Compound, Space group, Case, Theory, Remark, Result, observed
orthorhombic TlGaAlSb3, "Imm2, no. 44", -, SevenNet-0 (machine-learned potential), -, B0 43 GPa, -
tetragonal potassium niobate, -, uniaxial strain ∥ [110]: -0.75%, PBEsol, without LO-TO splitting, highest Γ-point phonon frequency 593 cm-1, "unstrained KNbO3 (orthorhombic perovskite, Amm2): highest zone-centre phonon 600 cm⁻¹ (ceramic, 300 K, Raman)"